First-principles data

KAlO2 (space group Pbca) by r2SCAN+rVV10 (remark: doubtful) => hole conductivity effective mass (directional harmonic mean) 3.607 m₀
La1 Lu1 O3 (space group P3m1), (11$\bar{2}$0) biaxial strain, ε$_∥$ = +1.6%, ε$_⊥$ = 0 by r2SCAN (remark: doubtful) => hole conductivity effective mass (directional harmonic mean) 1.255 m₀
SrZnO2 (space group R-3m), -2% biaxial strain in the (10-10) plane by PBEsol => hole conductivity effective mass (directional harmonic mean) 1.307 m₀, total energy per atom referenced to zero strain 6.839 meV per atom, mean in-plane stress σ$_∥$ (positive = tensile) -2.862 GPa
Cl6 Cs2 In1 Li1 (space group Fm$\bar{3}$m), lattice fixed to that of Cs$_2$LiFeCl$_6$ by r2SCAN (remark: doubtful) => hole conductivity effective mass (directional harmonic mean) 1.317 m₀
As1 Ba1 Ca1 H1 (space group P6$_3$mc) by HLE17 (remark: doubtful) => hole conductivity effective mass (directional harmonic mean) 1.861 m₀
C$_{14}$H$_4$Se$_{12}$ (space group P$\bar{1}$) by r2SCAN+D3(BJ) => hole conductivity effective mass (directional harmonic mean) 1.330 m₀
Cd3Be3Se2Te4 (space group Cm) by r2SCAN => hole conductivity effective mass (directional harmonic mean) 0.383 m₀
Cl1 F3 H2 Li6 (space group Cm) by PBEsol (remark: doubtful) => hole conductivity effective mass (directional harmonic mean) 1.614 m₀
C4Cl3CoO4Pb (space group R3) by HSE06+D3 (remark: doubtful) => hole conductivity effective mass (directional harmonic mean) 4.423 m₀
brookite TiO$_2$, +6.75% shear, axes [010] and [001] by r2SCAN => hole conductivity effective mass (directional harmonic mean) 1.677 m₀, total energy per atom referenced to zero strain 14.86 meV per atom, tangential stress 6.405 GPa; vs lab value: unstrained TiO2 (anatase, I41/amd): hole mass 0.8 m_e (298 K)
Mg4Zn3CdSe8 (space group C2), +4.5% uniaxial strain along [001], other dimensions held by PBEsol => hole conductivity effective mass (directional harmonic mean) 0.367 m₀, total energy per atom referenced to zero strain 12.14 meV per atom, uniaxial tensile stress (negative in compression) 3.484 GPa
ordered CsMg$_{0.5}$Zn$_{0.5}$P (space group P$\bar{4}$m2) by PBEsol (remark: doubtful) => hole conductivity effective mass (directional harmonic mean) 0.359 m₀
ordered Ga$_{0.5}$Al$_{0.5}$P$_{0.25}$As$_{0.75}$ (space group P3m1), under uniaxial strain of -1% in the [0001] direction by r2SCAN => hole conductivity effective mass (directional harmonic mean) 0.243 m₀, total energy per atom referenced to zero strain 1.109 meV per atom, uniaxial tensile stress (negative in compression) -1.603 GPa
Ag2HgSiSTe3 (space group Cm) by r2SCAN => hole conductivity effective mass (directional harmonic mean) 0.229 m₀, isotropic shear modulus μ (Hill approximation) 12.31 GPa, VRH-averaged elastic modulus E 32.67 GPa, Voigt-Reuss-Hill Poisson ratio ν$_{VRH}$ 0.328, polycrystalline longitudinal elastic wave velocity v$_l$ 2.811 km s⁻¹
Rb6GaBAs4 (space group C2) by r2SCAN+D3(BJ) (remark: doubtful) => hole conductivity effective mass (directional harmonic mean) 2.758 m₀
C6H9BrN2Se2 (space group C2/c), on the lattice of C6H9BrN2S2 by r2SCAN+rVV10 (remark: doubtful) => hole conductivity effective mass (directional harmonic mean) 2.623 m₀
C7H6N2 (space group P21) by LDA (remark: doubtful) => hole conductivity effective mass (directional harmonic mean) 7.147 m₀
MoSe2 (space group P-6m2), at 2 GPa by vdW-DF-cx => hole conductivity effective mass (directional harmonic mean) 0.989 m₀; vs lab value: MoSe2 (P63/mmc): hole mass 0.6 m_e (monolayer, 80 K, micro-ARPES)
Mo3S4Se2 (space group Cm), at 4 GPa by r2SCAN+D3(BJ) => hole conductivity effective mass (directional harmonic mean) 0.634 m₀
Cu6 F8 Sr1 (space group R$\bar{3}$), +1.5% isotropic strain within the (0001) plane by r2SCAN (remark: doubtful) => hole conductivity effective mass (directional harmonic mean) 5.330 m₀
EuAgTeF (space group P4/nmm) by HSE06 (remark: doubtful) => hole conductivity effective mass (directional harmonic mean) 0.930 m₀
AgF2H (space group R-3m) by LDA (remark: doubtful) => hole conductivity effective mass (directional harmonic mean) 4.583 m₀
Cr1 H3 Li3 O3 (space group R3), lattice fixed to that of Li$_3$MoO$_3$H$_3$ by PBEsol (remark: doubtful) => hole conductivity effective mass (directional harmonic mean) 3.616 m₀
O6 Pb1 Si1 Ti2 (space group Fm$\bar{3}$m), pressure: 8 GPa by rMS-RPBEl => hole conductivity effective mass (directional harmonic mean) 0.380 m₀
Cd1 Li2 S2 Se2 Si1 (space group Cc), -1.5% isotropic strain within the (001) plane by PBEsol => hole conductivity effective mass (directional harmonic mean) 0.866 m₀, total energy per atom referenced to zero strain 2.588 meV per atom, mean in-plane stress σ$_∥$ (positive = tensile) -1.211 GPa
C$_{10}$H$_2$F$_4$O$_2$Se (space group P$\bar{1}$) by rVV10 (remark: doubtful) => hole conductivity effective mass (directional harmonic mean) 7.377 m₀
Bi1 Na5 O5 (space group C2/m) by r2SCAN (remark: doubtful) => hole conductivity effective mass (directional harmonic mean) 3.921 m₀
Ge1 Mn1 O6 Sc2 (space group R3) by r2SCAN (remark: doubtful) => hole conductivity effective mass (directional harmonic mean) 3.437 m₀
ordered RbMg$_{0.5}$Cd$_{0.5}$F$_3$ (space group Fm$\bar{3}$m), -1% isotropic strain within the (001) plane by PBEsol+D3 (remark: doubtful) => hole conductivity effective mass (directional harmonic mean) 2.748 m₀
Li2NiBr5 (space group Cm), +1.6% biaxial strain in the (010) plane, other dimensions held by PBEsol (remark: doubtful: the gap is so narrow that the bands may be inverted) => hole conductivity effective mass (directional harmonic mean) 0.303 m₀
C1 Te2 (space group P4$_2$/mnm) by rVV10 => hole conductivity effective mass (directional harmonic mean) 0.400 m₀
Ba1 Ge1 Na2 S1 Se3 (space group Cm), +1% isotropic strain within the (001) plane by PBEsol => hole conductivity effective mass (directional harmonic mean) 0.982 m₀, total energy per atom referenced to zero strain 0.609 meV per atom, mean in-plane stress σ$_∥$ (positive = tensile) 0.516 GPa